First-principles data

Within rVV10, monoclinic ReTa4Se10 [Cm] is found to have a volume of 22.4 Å^3/atom.
Within PBEsol, trigonal PtLaSbO6 [P312] is found to have a volume of 13.8 Å^3/atom.
Within LDA, PbH2S2 [P-3m1] is found to have a volume of 19.4 Å^3/atom.
tetragonal Zn4AgBa5 [P4/mmm] was studied in r2SCAN+SOC, where its volume equals 33.9 Å^3/atom.
Ge7Si [P-4m2] (+2% uniaxial strain along [100]) was studied in LDA, where its volume equals 22.5 Å^3/atom.
orthorhombic CuLaCaS3 [Cmcm] was studied in PBEsol, where its volume equals 21.6 Å^3/atom.
orthorhombic Pb2GeCdTe4 [Cmmm] was studied in PBEsol, where its volume equals 30.1 Å^3/atom.
Within EAM (force field), cubic PtCo7 [Fm-3m] ((001) biaxial strain, ε = +1%) is found to have a volume of 11.5 Å^3/atom.
antiperovskite AlTi3N (under uniaxial strain of +3.6% in the [001] direction) was studied in BLYP, where its volume equals 14.6 Å^3/atom.
C6H5FN2 [P-1] was studied in PET-MAD-S 1.6+D3(BJ) (machine-learned potential), where its volume equals 10.0 Å^3/atom.
monoclinic C3H9ISn [P21/m] (external pressure of 4.5 GPa) was studied in LDA, where its volume equals 9.5 Å^3/atom.
Within PBEsol, tetragonal ordered Ta0.5Nb0.5 [I41/amd] is found to have a volume of 17.6 Å^3/atom.
Within PBEsol, Ga2SbP2As [Pmm2] is found to have a volume of 23.9 Å^3/atom.
Within vdW-DF, tetragonal AgAuLa [I4mm] is found to have a volume of 25.5 Å^3/atom.
triclinic ordered Sr0.25Ca1.75Ni [P1] ((100) biaxial strain, ε = +1.5%) was studied in r²SCAN, where its volume equals 30.5 Å^3/atom.
Within AM05, cubic SnPtSr [P213] is found to have a volume of 27.9 Å^3/atom. In experiments on SnPtSr (Pnma), the volume is 23.97 Å³/atom (diffraction).